Task: estimate the r2SCAN+rVV10 result for Cd$_{3}$I$_{4}$BrCl [Pmmn].
Answer: ΔH$_{f}$ -0.80 eV atom⁻¹

Task: estimate the r2SCAN result for ThNbN3 [R3m].
Answer: ΔH$_{f}$ -1.47 eV atom⁻¹

Task: estimate the r2SCAN result for KNa3S4 [P-3m1].
Answer: ΔH$_{f}$ -1.03 eV atom⁻¹

Task: estimate the r2SCAN result for KLaGeSe4 [P21].
Answer: ΔH$_{f}$ -1.39 eV atom⁻¹

Task: estimate the PBE result for LaAg4In [F-43m].
Answer: ΔH$_{f}$ -0.28 eV atom⁻¹

Q: What does r2SCAN give for RaBaN2H2 [I41md]?
A: The ΔH$_{f}$ is -0.67 eV atom⁻¹.

Task: estimate the HSE06 result for Sr$_{2}$PbO$_{4}$ [Pbam].
Answer: ΔH$_{f}$ -2.05 eV atom⁻¹
As measured, it has a formation enthalpy of -1565 kJ/mol, or -2.317 eV/atom (powder, 298.15 K, isoperibol solution calorimetry in 6M HCl).

Q: What does r2SCAN give for SrNiBN [P4/nmm]?
A: The ΔH$_{f}$ is -0.83 eV atom⁻¹.

Q: What does PBE give for Zr$_{2}$SiSb$_{3}$ [P$\bar{4}$m2]?
A: The ΔH$_{f}$ is -0.57 eV atom⁻¹.

Q: What does r2SCAN give for SnAs2Te4 [R-3m]?
A: The ΔH$_{f}$ is -0.04 eV atom⁻¹.

Q: What does r2SCAN+rVV10 give for Pt7Cu2AgAlO2 [R3m]?
A: The ΔH$_{f}$ is -0.72 eV atom⁻¹.

Q: What does LDA give for BaZn2WN4 [I-42m]?
A: The ΔH$_{f}$ is -0.64 eV atom⁻¹.